Calculated properties

Measurements on Cu4O3 (I41/amd) find a volume of 12.09 Å³/atom (diffraction).
Task: estimate the PBEsol result for paramelaconite (Cu4O3).
Answer: volume 12 Å³/atom

Task: estimate the r2SCAN result for Mn3As in Cmcm.
Answer: volume 15 Å³/atom

Q: What does r2SCAN give for CaGe(BO3)2 in R-3?
A: The volume is 10 Å³/atom.

Task: estimate the r2SCAN result for Fe6Al2B in P-62m.
Answer: volume 12 Å³/atom

Task: estimate the r2SCAN+rVV10 result for Al5As3Se3 in Pmm2.
Answer: volume 24 Å³/atom

Task: estimate the r2SCAN+rVV10 result for Ag3TaS4 in P-43m.
Answer: volume 27 Å³/atom

Measurements on CaMn2O4 (Pbcm) find a volume of 10.91 Å³/atom (300 K, diffraction).
Q: What does r2SCAN+U give for CaMn2O4 in Pbcm?
A: The volume is 11 Å³/atom.

Task: estimate the r2SCAN result for MnPt5 in Cmmm.
Answer: volume 15 Å³/atom

Task: estimate the r2SCAN result for Sr3N2 in R-3c.
Answer: volume 23 Å³/atom

As measured, Mo15S19 (P63/m) has a volume of 20.46 Å³/atom (diffraction).
Task: estimate the r2SCAN result for Mo15S19 in P63/m.
Answer: volume 21 Å³/atom

When CaMoO4 (I41/a) is measured, the volume is 12.99 Å³/atom (298 K, diffraction).
Task: estimate the r2SCAN result for scheelite-type CaMoO4 in I41/a (no spin).
Answer: volume 13 Å³/atom

Q: What does r2SCAN give for NbMnB3 in Cmcm?
A: The volume is 9 Å³/atom.